Compound & Symmetry & Case & Functional & Volume [Å^3/atom] & observed \\
\hline
BrClN2Th2 & #99 & 1 + 1 superlattice & r²SCAN+SOC & 20.6 & - \\
4H-SZn & - & - & Stillinger-Weber (force field) & 19.7 & volume 19.81 Å³/atom (4-layer polytype, diffraction) \\
HfGeSi4C6 & P3m1 & 1 + 1 superlattice & SCAN & 11.4 & - \\
Ti2PI & P-6m2 & - & revTPSS & 18.3 & - \\